Simulation summary

| crystal | space group | case | method | remark | result | experiment |
|---|---|---|---|---|---|---|
| Zn3TaNb2F18 | Immm | - | PET-MAD-S 1.6 (machine-learned potential) | - | highest zone-centre vibration of the computed cell 655.3 cm⁻¹; energy of mixing from ZnNbF6 and ZnTaF6 in the Fm-3m structure -6.257 meV/atom | - |
| MnP-type nickel monosilicide | Pnma | - | LDA | - | density of states within about 0.2 eV of the Fermi level 0.278 states/eV per atom | - |
| InN2SbTi4 | P-6m2 | - | HSE06 | - | theoretical band gap 0.0 eV | - |
| AgAu2Ga2Sc (11-20) | P-3m1 | 8.9 Å thick | PBEsol | - | work function 4.5 eV | - |
| C3Ge2N3Zr8 | P-3m1 | neutral Ge monovacancy, relative to the pure elements, supercell of 48 atoms | HSE06 | doubtful: it includes the strain energy of another functional's geometry | formation energy 2.3 eV | - |
| wolframite indium tantalate | P2/c | Zn incorporated on the In sublattice, on 1 of 4 sublattice sites | PET-OMat-S+D3(BJ) (machine-learned potential) | - | substitution energy 2.4 eV | - |
| Po3Ra2Sr | P-3m1 | - | PBEsol | - | elastic constant C13 22.24 GPa; elastic constant C33 41.88 GPa; elastic constant C44 23.67 GPa; Poisson's ratio (Hill average) 0.270; longitudinal speed of sound in a polycrystal 2.612 km/s; transverse speed of sound in a polycrystal 1.466 km/s | - |
| MoTa3 | P-1 | neutral Ta monovacancy (site 3 of 3), 32-atom supercell, Ta-rich conditions | HSE06 | doubtful: it includes the strain energy of another functional's geometry | formation energy 3.5 eV | - |
| Cs2CdGeTe4 | I-42m | (100) surface, 9.0 Å film | r2SCAN+D3(BJ) | - | ionization energy 5.3 eV | - |
| Br3K2Rb | P1 | - | PET-OMAD-S+D3(BJ) (machine-learned potential) | - | formation energy -2.0 eV/atom | - |
| zinc silicate | I-42m | - | SCAN | - | theoretical band gap 3.2 eV | Zn2SiO4 (willemite, R-3): band gap 5.4 eV |
| AuCuSi | F-43m | neutral O in an interstitial position, 24 atoms/cell | PBEsol | - | density of states within about 0.4 eV of the Fermi level 0.331 states/eV per atom | - |
| H5K3Zn | I4/mcm | - | PBEsol+D3 | - | hole mass (harmonic mean over directions) 1.422 m_e | - |
| PtSe2 | Pnma | - | MS1 | - | density of states within about 0.4 eV of the Fermi level 0.317 states/eV per atom | - |
| Sr2TaNbO6 | P4/mmm | neutral O vacancy (next to 1 Nb and 1 Ta), 30-atom cell, from the pure elements | PBEsol | - | formation energy 6.1 eV | - |
| PtS6SnTi | R3 | two-dimensional structure, 2 layers thick | LDA | - | cleavage energy 0.3 J/m2 | - |
| IrLu6O12 | R-3 | - | HISS | - | volume 13 Å³/atom | - |
| GaInSe3 | C2/m | two-dimensional structure, 2 layers thick | HSE06+D3(BJ) | - | theoretical band gap 1.7 eV | - |
| Ag2AsMgS4 | I-4 | neutral Mg monovacancy, relative to the pure elements, supercell of 32 atoms | PBEsol | - | formation energy 2.5 eV | - |
| Bi2OS2 | P4/nmm | Sb incorporated on the Bi sublattice (4-fold site), x_Sb = 25% | r2SCAN+D3(BJ) | doubtful | theoretical widest gap near the Fermi level 0.861 eV; theoretical gap between filled and empty levels 0.861 eV | undoped Bi2OS2 (tetragonal layered, CeOBiS2 type, P4/nmm): band gap 0.99 eV (powder, diffuse reflectance) |
| Fr2PdH6 | Fm-3m | - | MS1 | - | theoretical smallest direct gap 4.057 eV | - |
| Al2Ga6N5P3 | Pm | neutral Ga monovacancy (site 2 of 6), 32 atoms/cell | MS1 | doubtful: the moment doesn't fit the electron count, so bands are partly filled on this k-mesh | net spin moment of the cell 1.804 μB; largest spin moment on one atom 0.408 μB | - |
| CuTa | - | (101)-cut slab, ~10 Å thick ({221} of the parent cubic lattice) | HSE06 | - | work function 4.5 eV | - |
| H4NpY | P4/mmm | - | r2SCAN | doubtful: the cells may be in different spin or electronic states, so their differences needn't come from the stated change | volume 12 Å³/atom | - |
| Ag5ScY4 | P4/mmm | - | PBEsol | - | formation energy -0.3 eV/atom | - |
| Co2Fe (10-10) | P-3m1 | 10.2 Å thick | HSE06 | - | theoretical band gap 0.0 eV | - |
| La6CO5 | C2/m | neutral O interstitial, 36-atom cell | HSE06 | - | density of states within about 0.4 eV of the Fermi level 0.258 states/eV per atom | - |
| Ru3V (111) | Pm-3m | 13.0 Å thick | HSE06 | doubtful: it includes the strain energy of another functional's geometry | surface energy 2.3 J/m2 | - |
| Ga3Pt4SbSr2 | P-4m2 | neutral Sb antisite on the Ga site (5-fold site), 30 atoms/cell | r2SCAN | - | density of states within about 0.4 eV of the Fermi level 0.390 states/eV per atom | - |
| PtAgBi2 | P-3m1 | (10-10) surface, 11.5 Å film | HSE12 | - | theoretical band gap 0.0 eV | - |
| Zn2HfSnO6 | P21/c | - | MACE-MPA-0 (machine-learned potential) | - | formation energy -2.2 eV/atom | - |
| titanium (11-20) | R-3m | 4.3 Å thick | LDA | - | density of states within about 0.2 eV of the Fermi level 1.714 states/eV per atom | - |